Calculated properties

Formula & Space group & System & measured & Functional & Remark & Result \\
\hline
TiSn3O6 & P4/mmm & on the lattice of TiPb3O6 & - & DFT (PBEsol) & - & hole mass (harmonic mean over directions) 0.415 m_e \\
CoAl2O4 & Fd-3m & - & a = 8.103 Å (spinel, polycrystal) & DFT (PBEsol) & not the ground state; doubtful & mean distance to the nearest neighbour 1.922 Å; lattice constant a 8.095 Å \\
gallium aluminum indium oxide GaAl2InO6 & R3 & shear strain of +0.75% between the [1-100] and [0001] directions & - & GLLB-SC & - & computed band gap 5.69 eV \\
NiSi2 & Fm-3m & - & - & optB88-vdW & without LO-TO splitting & highest zone-center phonon 300 cm-1 \\
MgSn3O4 & P4mm & - & - & HSE06@PBE & - & computed band gap 1.71 eV \\
barium zirconium hafnium oxide Ba3ZrHf2O9 & P4/mmm & - & - & revPBE & - & computed smallest direct gap 3.570 eV \\
h-BN & P63/mmc & [11-20] axis strained uniaxially by -1% & - & DFT-LDA & doubtful & hole mass (harmonic mean over directions) 0.912 m_e \\
lithium bismuth niobium oxide Li2BiNbO6 & R3 & - & - & PBE+U & doubtful & hole mass (harmonic mean over directions) 3.179 m_e \\
yttrium aluminum arsenide YAlAs2 & P4/mmm & - & - & DFT (PBEsol) & - & density 5.068 g/cm³; mean distance to the nearest neighbour 2.772 Å; lattice constant a 3.921 Å; lattice constant c 5.665 Å; mean distance from the Y site to its 6 nearest neighbours 2.792 Å \\
C & R-3m & initial structure: R-3m, variant 1 & - & LDA (VWN) & doubtful: it includes the strain energy of another functional's geometry & energy relative to the P63/mmc structure 4.83 meV/atom \\
silver gallium sulfide AgGaS2 & I-42d & in the AgGaSe2 lattice & AgGaS2 (I-42d): bulk modulus 60 GPa (give or take 8, by high-pressure x-ray diffraction) & MACE-MPA-0 (machine-learned potential) & - & bulk modulus 27 GPa \\
copper manganese lead sulfide Cu2MnPbS4 & I-42m & - & - & DFT (PBEsol) & - & volume 20.0 Å³/atom \\
SnF2Br2 & Cmmm & (010) biaxial strain, ε = -1.2% & - & DFT-LDA & doubtful & hole mass (harmonic mean over directions) 1.665 m_e \\
Sn3CdO4 & Amm2 & - & - & PBE+D3(BJ) & - & volume 17.2 Å³/atom \\
lithium silver antimonide LiAg2Sb & Fm-3m & - & - & DFT (PBEsol) & - & lattice constant a 6.638 Å; density 7.822 g/cm³; mean distance to the nearest neighbour 2.874 Å \\
WMoS2Se2 & - & sheet & - & DFT (PBEsol) & - & lattice constant a 3.209 Å; lattice constant b 5.545 Å; mean distance to the nearest neighbour 2.433 Å; height between the outermost atoms 3.371 Å; shortest distance from S to its first shell of neighbours 2.386 Å; longest distance from S to its first shell of neighbours 2.400 Å \\
ZrPCl & P3m1 & - & - & PBE+D3(BJ) & - & elastic constant C13 9.16 GPa; elastic constant C33 41.56 GPa; elastic constant C44 10.23 GPa; Poisson's ratio (Hill average) 0.230 \\
R8 Ge & - & - & Ge (Fd-3m): volume 22.64 Å³/atom (298 K, diffraction) & Tersoff (force field) & doubtful: this method may have relaxed the cell to another structure than the given one & volume 21.0 Å³/atom \\
BSb & F-43m & - & - & WC & - & hole mass (harmonic mean over directions) 0.202 m_e \\
CsRbOs4O12 & I-4m2 & -3% biaxial strain in the (001) plane & - & DFT (PBEsol) & - & lattice constant a 6.942 Å; lattice constant c 10.35 Å; density 7.801 g/cm³; mean distance to the nearest neighbour 2.005 Å; shortest distance from O to its first shell of neighbours 1.844 Å; strain normal to the (001) plane 2.355 % \\
Li2PdCd intermetallic & Fm-3m & - & - & PBEsol+SOC & - & density of states within about 0.2 eV of the Fermi level 0.315 states/eV per atom; mean Fermi velocity 9.021 10⁵ m/s \\
ScTaNb2Mn2 intermetallic & Imm2 & (001) biaxial strain, ε∥ = -3%, ε⊥ = 0 & - & DFT (PBE) & - & density of states within about 0.2 eV of the Fermi level 0.699 states/eV per atom \\
lanthanum bismuth aluminum oxide LaBiAl2O6 & I-42m & - & - & DFT (PBEsol) & - & computed band gap 2.49 eV \\
CdZn4S3Se2 & R3m & - & - & r2SCAN meta-GGA & - & electron effective mass 0.16 m_e \\
hafnium zirconium titanium nitride HfZrTiN3 & P3m1 & (0001) biaxial strain, ε = +1.5% & - & SevenNet-0 (machine-learned potential) & - & volume 11.3 Å³/atom \\
face-centered cubic Ni & - & - & plasma energy 4.9 eV & DFT (PBEsol) & doubtful & Drude plasma energy (mean over directions) 7.419 eV \\
titanium palladium silicide TiPdSi & F-43m & - & - & PET-OMat-S (machine-learned potential) & - & shear modulus (Hill average) 60.93 GPa; Young's modulus (Hill average) 161.3 GPa; elastic constant C11 208.7 GPa; elastic constant C12 124.3 GPa; elastic constant C44 77.94 GPa; Poisson's ratio (Hill average) 0.324 \\
CdAs2O6 & P-31m & in the MnAs2O6 lattice & - & LAK & - & computed smallest direct gap 3.454 eV \\
CsCl-type LaIn & Pm-3m & - & - & DFT-LDA & - & volume 28.6 Å³/atom \\
silver niobium oxide AgNbO3 & Pm-3m & in the NaNbO3 lattice & - & mBJ & - & electron effective mass 0.48 m_e \\
CsTe2O6 & Fd-3m & - & - & r²SCAN+D4 & - & density of states within about 0.4 eV of the Fermi level 0.059 states/eV per atom \\
tantalum vanadium carbide Ta5VC6 & P-3m1 & [11-20] axis strained uniaxially by +3% & - & DFT (PBE) & - & lattice constant a 3.152 Å; lattice constant c 15.16 Å; density 12.86 g/cm³; mean distance to the nearest neighbour 2.199 Å; shortest distance from C to its first shell of neighbours 2.144 Å; longest distance from C to its first shell of neighbours 2.264 Å \\